{"formula": "MoFe4Pt", "sg": "F-43m", "xc": "r2SCAN + SOC", "spin magnetization [T]": 1.28}
{"formula": "Ga2CoMn", "sg": "P4/mmm", "xc": "r2SCAN + SOC", "spin magnetization [T]": 0.59, "observed": "Ga2CoMn (Fm-3m): saturation moment per atom 0.335 μB (5 K, magnetometry)"}
{"formula": "Ti2TaNb", "sg": "F-43m", "xc": "r2SCAN + SOC", "spin magnetization [T]": 0.31}
{"formula": "BiRh2Mg", "sg": "Fm-3m", "xc": "r2SCAN + SOC", "spin magnetization [T]": 0.16}
{"formula": "BaNbF6", "sg": "R-3m", "xc": "r2SCAN + SOC", "spin magnetization [T]": 0.10}
{"formula": "ZrMnRbSe3", "sg": "Cmcm", "xc": "r2SCAN + SOC", "spin magnetization [T]": 0.30}
{"formula": "CuMn5S8", "sg": "F-43m", "xc": "r2SCAN + SOC", "spin magnetization [T]": 0.46}
{"formula": "CoV", "sg": "Pm-3m", "xc": "r2SCAN + SOC", "spin magnetization [T]": 0.95}
{"formula": "half-Heusler SnPtMn", "sg": "F-43m", "xc": "r2SCAN + SOC", "spin magnetization [T]": 0.77, "observed": "net moment 1.14 μB/atom"}
{"formula": "antiperovskite manganese copper nitride", "sg": "Pm-3m", "xc": "r2SCAN + SOC", "spin magnetization [T]": 2.04}
{"formula": "MnNi7As2Te2", "sg": "I4/mmm", "xc": "r2SCAN + SOC", "spin magnetization [T]": 0.28}
{"formula": "Cr4InS8", "sg": "F-43m", "xc": "r2SCAN + SOC", "spin magnetization [T]": 0.50}
{"formula": "Nb6VPt", "sg": "Pm-3", "xc": "r2SCAN + SOC", "spin magnetization [T]": 0.15}
{"formula": "cobalt disulfide", "sg": "Pa-3", "xc": "r2SCAN + SOC", "spin magnetization [T]": 0.28, "observed": "saturation moment per atom 0.27 μB (pyrite, given as unpaired electrons per Co, saturation magnetization)"}
{"formula": "Fe2Pt", "sg": "Fd-3m", "xc": "r2SCAN + SOC", "spin magnetization [T]": 1.78}
{"formula": "BaCuTiSe3", "sg": "Cmcm", "xc": "r2SCAN + SOC", "spin magnetization [T]": 0.08}
{"formula": "PdFe4Hf", "sg": "F-43m", "xc": "r2SCAN + SOC", "spin magnetization [T]": 1.34}
{"formula": "AlCoMnSi", "sg": "Pmmm", "xc": "r2SCAN + SOC", "spin magnetization [T]": 0.19}
{"formula": "Ti2Mn5AlB2", "sg": "P4/mbm", "xc": "r2SCAN + SOC", "spin magnetization [T]": 0.88}
{"formula": "Ni12Fe3Si", "sg": "P4/mmm", "xc": "r2SCAN + SOC", "spin magnetization [T]": 1.14}
{"formula": "L12-ordered Ni3Co", "xc": "r2SCAN + SOC", "spin magnetization [T]": 1.13, "observed": "Ni3Co (Fm-3m): saturation moment per atom 0.9 μB (extrapolated to 0 K and infinite field, magnetic induction)"}
{"formula": "CoMn2Mo", "sg": "Fm-3m", "xc": "r2SCAN + SOC", "spin magnetization [T]": 1.20}
{"formula": "Co4Zr4Y5", "sg": "I4/m", "xc": "r2SCAN + SOC", "spin magnetization [T]": 0.13}
{"formula": "CoZn", "sg": "P4/nmm", "xc": "r2SCAN + SOC", "spin magnetization [T]": 0.84}